Calculated properties

r2SCAN meta-GGA run on tetragonal Fe4LaZn8 (I4/mmm, #139) finished: 5d-projected electron count per La site in the occupied bands = 3.1, occupied La 5d band center relative to the Fermi level = -2.31 eV, 4f-projected electron count per La site in the occupied bands = 0.2, occupied La 4f band center relative to the Fermi level = -1.73 eV, 3d-projected electron count per Fe site in the occupied bands = 6.8, occupied Fe 3d band center relative to the Fermi level = -2.55 eV
r2SCAN meta-GGA run on orthorhombic AgAuCa (Pnma, #62) finished: average Bader charge of Ca = 1.43 e, average Bader charge of Ag = -0.31 e, average Bader charge of Au = -1.12 e
r2SCAN+rVV10 run on BaUBr6 (Cc) finished: 5p-projected electron count per Ba site in the occupied bands = 6.0, mean energy of the filled barium 5p states measured from the valence band edge = -12.62 eV, 6d-projected electron count per U site in the occupied bands = 2.2, 5f-projected electron count per U site in the occupied bands = 2.8, mean energy of the filled uranium 5f states measured from the valence band edge = -0.72 eV, 4p-projected electron count per Br site in the occupied bands = 5.4
r2SCAN+U shifted to the HSE06 gap run on VMoO5 (Cm) finished: refractive index (589 nm, nearly ⊥ bc plane) = 2.47, index of refraction for b-polarized light (589 nm) = 2.61, principal index of refraction at λ = 589 nm with vibration direction 3° from c = 3.09
r2SCAN+rVV10 run on monoclinic C14H15ClO2 (P21, #4) finished: modulus of rigidity (G) = 4.7 GPa, modulus of elasticity = 12.2 GPa, Poisson ratio = 0.29, crystal density = 1.43 g cm⁻³, bulk modulus = 9.4 GPa, universal anisotropy factor A_U = 0.53
r2SCAN+U run on AlCrUO6 (P-31c) finished: 5f-projected electron count per U site in the occupied bands = 2.3, mean energy of the filled uranium 5f states measured from the valence band edge = -2.85 eV, 2p-projected electron count per O site in the occupied bands = 4.8, mean energy of the filled oxygen 2p states measured from the valence band edge = -3.29 eV
r2SCAN meta-GGA run on orthorhombic BiCa2O6Ta (Cmc21, #36) finished: electron effective mass along c = 0.50 mₑ, m_e*[100] = 0.85 mₑ, effective electron mass in the b direction = 9.3 mₑ
HSE06 hybrid DFT run on rhombohedral CaMnO3 (R-3, #148) finished: theoretical smallest direct gap = 3.97 eV [lab value: CaMnO3 (Pnma): band gap = 1.55 eV (onset of optical conductivity)]
r2SCAN meta-GGA run on orthorhombic Ga3PtY4 (Imm2, #44) finished: bulk elastic modulus = 80 GPa
r2SCAN meta-GGA run on rhombohedral BaH6Pt (R-3m, #166) finished: conduction-band effective mass = 0.46 mₑ
r2SCAN meta-GGA run on monoclinic Ag3F7Tl (Cm, #8) finished: average volume per atom = 14.9 Å^3/atom
r2SCAN meta-GGA run on hexagonal Nb6Sn6Sr (P6/mmm, #191) finished: NN Nb–Nb separation = 2.91 Å, first-neighbor distance r(Nb–Sn) = 2.94 Å, first-neighbor distance r(Sr–Sn) = 3.10 Å
r2SCAN meta-GGA run on trigonal Ag2In2Mg (P-3m1, #164) finished: imaginary dielectric function ε_2 (interband only) at 3 eV = 12, imaginary dielectric function ε_2 (interband only) at 5 eV = 2.2
r2SCAN meta-GGA run on tetragonal AgFe4Hf5 (P4/mmm, #123) finished: density of states at the Fermi level = 0.44 per eV per atom
r2SCAN meta-GGA run on TaV5W4 (P4/mmm) finished: ρλ figure of merit along the worst transport axis = 10.5 ×10⁻¹⁶ Ω m²
r2SCAN meta-GGA run on Nb14VMo (P4/mmm) finished: average volume per atom = 17.6 Å^3/atom